First-principles data

When Ba2CuSi in R3m, #160 is calculated with DFT-PBEsol, the min. optical phonon freq. at Γ (imag. as negative) is 55.37 1/cm, the e-ph resistivity at 300 K (I ∥ ab) is 69.65 μΩ-cm, the 300 K lattice-scattering resistivity along c is 85.86 μΩ-cm, the electron-phonon mass enhancement parameter λ is 0.581 and the mean free path of electrons at 300 K is 4.127 nm.
When Ba2HfTaO6 in Fm-3m is calculated with DFT-HSE06, the min. optical phonon freq. at Γ (imag. as negative) is 110.5 1/cm.
When MgZnO2 in P-3m1, #164 is calculated with DFT-PBEsol, the min. optical phonon freq. at Γ (imag. as negative) is 82.24 1/cm, the lattice thermal conductivity (κxx + κyy + κzz)/3 at 300 K is 6.434 W/m-K, the lattice contribution to the thermal conductivity normal to the c axis at 300 K is 7.681 W/m-K, the κph ∥ c at 300 K is 3.940 W/m-K and the average lattice thermal conductivity of the isotopically pure crystal at 300 K is 6.558 W/m-K.
We ran BEEF-vdW on Ag2In2Sb in P-3m1, #164 (remark: doubtful: it relaxed to a cell whose proportions differ from the given one's by over 8%) and found that its min. optical phonon freq. at Γ (imag. as negative) is 45.31 1/cm.
We ran PET-MAD-S 1.6 (machine-learned potential) on SrNiBr6 in R-3m, #166 and found that its min. optical phonon freq. at Γ (imag. as negative) is -30.40 1/cm.
When Sn4S5 in I4/m, #87 is calculated with DFT (LDA), the min. optical phonon freq. at Γ (imag. as negative) is 67.68 1/cm.
When In2GaSb3 in P3m1 is calculated with DFT-PBEsol, the min. optical phonon freq. at Γ (imag. as negative) is 30.22 1/cm, the lattice thermal conductivity (κxx + κyy + κzz)/3 at 300 K is 10.26 W/m-K, the lattice contribution to the thermal conductivity normal to the c axis at 300 K is 10.44 W/m-K, the κph ∥ c at 300 K is 9.898 W/m-K and the average lattice thermal conductivity of the isotopically pure crystal at 300 K is 10.34 W/m-K.
When Ag2Se in Cmcm, #63 is calculated with DFT-PBEsol, the min. optical phonon freq. at Γ (imag. as negative) is 40.94 1/cm.
As measured, unstrained CuInSe2 (I-42d) has a thermal conductivity of 5 W/(m K) (polycrystal, 295 K, less the electrons' part, laser flash). As measured, unstrained CuInSe2 (chalcopyrite, I-42d) has a thermal conductivity of 3.7 W/(m K) (300 K). When chalcopyrite CuInSe2 in I-42d (-1.6% uniaxial strain along [110]) is calculated with DFT-PBEsol, the min. optical phonon freq. at Γ (imag. as negative) is 55.99 1/cm, the lattice thermal conductivity (κxx + κyy + κzz)/3 at 300 K is 7.557 W/m-K, the lattice contribution to the thermal conductivity normal to the c axis at 300 K is 7.468 W/m-K, the κph ∥ c at 300 K is 7.737 W/m-K and the average lattice thermal conductivity of the isotopically pure crystal at 300 K is 7.623 W/m-K.
When AuAgCl6 in P312, #149 is calculated with SevenNet-0 (machine-learned potential), the min. optical phonon freq. at Γ (imag. as negative) is 25.83 1/cm.
We ran DFT-PBEsol on YSc2In3N6 in P3m1, #156 and found that its min. optical phonon freq. at Γ (imag. as negative) is 65.76 1/cm, its mean electronic dielectric constant ε∞ is 9.609, its lattice thermal conductivity (κxx + κyy + κzz)/3 at 300 K is 7.467 W/m-K, its lattice contribution to the thermal conductivity normal to the c axis at 300 K is 8.480 W/m-K, its average lattice thermal conductivity of the isotopically pure crystal at 300 K is 7.472 W/m-K and its orientationally averaged refractive index in the long-wavelength limit is 3.100.
We ran MACE-MPA-0 (machine-learned potential) on SrMgNiGa in R3m, #160 and found that its min. optical phonon freq. at Γ (imag. as negative) is 79.59 1/cm.
When CdZn2SSe2 in Imm2 is calculated with DFT-PBEsol, the min. optical phonon freq. at Γ (imag. as negative) is 49.78 1/cm, the lattice thermal conductivity (κxx + κyy + κzz)/3 at 300 K is 9.215 W/m-K and the average lattice thermal conductivity of the isotopically pure crystal at 300 K is 9.505 W/m-K.
We ran DFT-r2SCAN on Ca2HfZrSbP3 in Pm, #6 (at 4 GPa) and found that its min. optical phonon freq. at Γ (imag. as negative) is 87.79 1/cm.
As measured, unstrained AlP (F-43m) has a thermal conductivity of 0.9 W/(cm K), or 90 W/(m K) (300 K). As measured, unstrained AlP (sphalerite, F-43m) has a thermal conductivity of 92 W/(m K) (300 K). As measured, unstrained AlP (zincblende, F-43m) has a thermal conductivity of 90 W/(m K) (298 K). When AlP in P42/mnm (+1.5% uniaxial strain along [001]) is calculated with DFT-r2SCAN, the min. optical phonon freq. at Γ (imag. as negative) is 55.52 1/cm, the lattice thermal conductivity (κxx + κyy + κzz)/3 at 300 K is 55.75 W/m-K, the lattice contribution to the thermal conductivity normal to the c axis at 300 K is 46.51 W/m-K, the κph ∥ c at 300 K is 74.24 W/m-K and the average lattice thermal conductivity of the isotopically pure crystal at 300 K is 55.75 W/m-K.
We ran DFT-HSE06 on TaW6 in R-3m, #166 and found that its min. optical phonon freq. at Γ (imag. as negative) is 144.8 1/cm.